According to GFN1-xTB (tight binding), AlB4N5 in R3m has a calculated VBM–CBM gap of 1.1 eV.
At the DFT (LDA) level, β-cristobalite SiO2 in I-42d (+1% uniaxial strain along [110]) shows a calculated minimum direct band gap of 5.689 eV. Measurements on unstrained SiO2 (P42/mnm) find an optical gap of 8.75 eV (single crystal, 290 K, optical absorption threshold).
At the DFT (r2SCAN) level, In5PSb4 in I-4 shows a frequency of the lowest Γ-point optical mode (negative values denote imaginary frequencies) of 51.27 cm-1, an orientation-averaged phonon thermal conductivity at 300 K of 10.87 W/mK, a κL perpendicular to c at 300 K of 11.06 W/mK, a κL,c(300 K) of 10.50 W/mK and a lattice thermal conductivity (κxx + κyy + κzz)/3 at 300 K with one isotope per element of 10.91 W/mK.
According to LAK, Ni4ZrMg in F-43m has an enthalpy of formation of -0.3 eV/atom.
According to DFT-PBEsol, AlGa2NP2 in Imm2 (remark: without LO-TO splitting) has an ω_max(Γ) of 526 cm-1.
At the hybrid DFT (HSE06) level, Cd3ZnIn2 in P4/mmm shows a mean atomic volume of 23 A^3/atom.
According to DFT (r2SCAN), MgScAuCu in F-43m has an electron-phonon coupling parameter of 0.424 and an electron MFP at 300 K of 6.743 nm.
According to DFT-PBEsol, ZnMg2BN3 in P63/mmc has a calculated minimum direct band gap of 0.896 eV.
According to AM05, Ga4BAs5 in I-4m2 has an electron effective mass of 0.07 mₑ.
At the DFT-PBEsol level, B2 W0.5Mo0.5 shows a mean atomic volume of 15 A^3/atom.
According to DFT-PBEsol, TaTi5C3N3 in P4mm (remark: without LO-TO splitting) has an ω_max(Γ) of 677 cm-1.
According to vdW-DF, Al5RhLa in P4/mmm has an average DOS within approximately ±0.2 eV of the Fermi level of 0.280 states/eV per atom.
According to MACE-MPA-0 (machine-learned potential), Sc2YMgO in P4/mmm (remark: without LO-TO splitting) has an ω_max(Γ) of 362 cm-1.
At the DFT (r2SCAN) level, Al6CuIr2 in P-3m1 shows an enthalpy of formation of -0.6 eV/atom.
At the DFT (r2SCAN) level, Al6PAs2Sb3 in P3m1 ((0001) biaxial strain, ε = +1.5%) shows an energy difference ΔE with respect to the unstrained lattice of 5.144 meV/atom and a mean in-plane normal stress in the tension-positive convention of 2.097 GPa.
At the PET-OMAD-S (machine-learned potential) level, Al2Ag2La in I4/mmm (at 1.5 GPa) (remark: doubtful: it relaxed to a cell whose proportions differ from the given one's by over 8%) shows a frequency of the lowest Γ-point optical mode (negative values denote imaginary frequencies) of 89.00 cm-1.